Calculated properties

B3LYP gives Bi2I4O13 [P212121] (on the r2SCAN structure) a calculated Eg (direct) of 4.83 eV.
RPBE gives BaGd2ZnO5 (barium gadolinium zinc oxide) [#62] an average volume per atom of 15.1 Å^3/atom. Experimentally, BaGd2ZnO5 (Pnma) has a volume of 14.34 Å³/atom (diffraction).
B3LYP gives ZnWO4 (zinc tungsten oxide) [#13] a lattice parameter along the a axis of 4.732 angstrom, a lattice constant b of 5.834 angstrom, a unit-cell edge length c of 4.950 angstrom and an interaxial angle β of 90.95 deg. Experimentally, it has a = 4.698, b = 5.722, c = 4.928 Å (powder XRD, on the paper's own axes).
optB86b-vdW predicts that Cr3B4 [Immm] has a lattice parameter along the a axis of 2.932 angstrom, a lattice constant b of 2.909 angstrom and a unit-cell edge length c of 12.994 angstrom. Experimentally, Cr3B4 (Immm) has a = 2.949, b = 2.992 Å (powder, X-ray diffraction, on the paper's own axes).